{"formula": "MnO", "sg": "P4_2/mnm, #136", "xc": "PET-OMat, harmonic (on a structure that the potential relaxed and DFT didn't)", "lowest zone-center optical phonon frequency (MLIP, imaginary shown as negative) [cm⁻¹]": 50, "maximum phonon frequency at Γ from a machine-learned interatomic potential (no NAC) [cm⁻¹]": 501, "lowest phonon frequency at cell-doubling wavevectors from a machine-learning potential (negative if imaginary) [cm⁻¹]": 66, "largest imaginary phonon frequency from a machine-learning potential (given as negative, 0 if none) [cm⁻¹]": 0, "highest phonon frequency from a machine-learned interatomic potential [cm⁻¹]": 546, "first moment of the normalised phonon DOS from a machine-learned potential [cm⁻¹]": 284, "observed": "MnO (rock salt, paramagnetic, Fm-3m): highest zone-centre phonon 262.1 cm⁻¹ (300 K, inelastic neutron scattering)"}